First-principles data

As measured, MnS (Fm-3m) has an ordered moment of 5 μB (α, for Mn, low temperature, neutron diffraction). α-MnS (Fm-3m) was studied in revPBE (remark: not the ground state), where its density of states within about 0.2 eV of the Fermi energy equals 0.490 states/eV per atom, its Fermi velocity averaged over the Fermi surface equals 5.493 10⁵ m/s, its DOS spin polarization near E_F equals 0.48 % and its maximum site-projected spin moment equals 4.178 Bohr magnetons.

Within AM05, InGaNAs (P3m1) (uniaxial strain ε = +1.2% along [1-100]) is found to have a total DOS at the Fermi energy of 0.315 states/eV per atom, an elastic strain energy of 0.230 meV per atom and a longitudinal stress in uniaxial tension (+) or compression (−) of 0.423 GPa.

Within DFT (PBE), LuTaO4 (P21) is found to have an average electron effective mass of 1.77 m₀.

Within DFT (PBEsol), Bi3Se4Br (C2/m) is found to have a smallest first-neighbour distance of selenium of 2.723 angstrom and a distance from selenium to the furthest atom in its first coordination sphere of 2.840 angstrom.

Within DFT (PBEsol), TiInP2 (P4/mmm) (on the lattice of ScInP2) is found to have a magnetic moment per atom of 0.00 Bohr magnetons per atom.

ordered NaTa0.5Nb0.5O3 (R-3) was studied in DFT-LDA (remark: doubtful), where its average electron effective mass equals 0.46 m₀.

Experimentally, BeO (P63mc) has a volume of 6.90 Å³/atom (diffraction). wurtzite BeO (P63mc) was studied in DFT (PBE), where its mean atomic volume equals 7.1 Å^3/atom.

Within DFT (PBEsol), MgCdZnS3 (P3m1) is found to have a lowest zone-centre optic mode frequency (negative when imaginary) of 49.50 cm-1, a mean electronic dielectric constant ε_∞ of 5.460 and a long-wavelength index of refraction (isotropic average) of 2.337.